{"formula": "NbTiC₂", "sg": "#166", "xc": "GGA-PBEsol", "E_f [eV per atom]": -0.80}
{"formula": "LiSO₃F", "sg": "#12", "xc": "r2SCAN+rVV10", "E_f [eV per atom]": -1.96}
{"formula": "Ba₃Fe₃Ge₂NbO₁₄", "sg": "#150", "xc": "r2SCAN+U", "E_f [eV per atom]": -2.46}
{"formula": "skutterudite IrSb₃", "observed": "formation enthalpy = -182 kJ/mol (powder, high-temperature direct synthesis calorimetry)", "xc": "r2SCAN+rVV10", "E_f [eV per atom]": -0.39}
{"formula": "SrGeP₂O₈", "sg": "#12", "xc": "r2SCAN+rVV10", "E_f [eV per atom]": -2.60}
{"formula": "Ga₇Pt₄La₃", "sg": "#12", "xc": "r2SCAN+rVV10", "E_f [eV per atom]": -0.95}
{"formula": "PrNi3", "sg": "R-3m", "xc": "r²SCAN", "E_f [eV per atom]": -0.23}
{"formula": "cristobalite-type BAsO₄", "xc": "r2SCAN+rVV10", "E_f [eV per atom]": -1.85}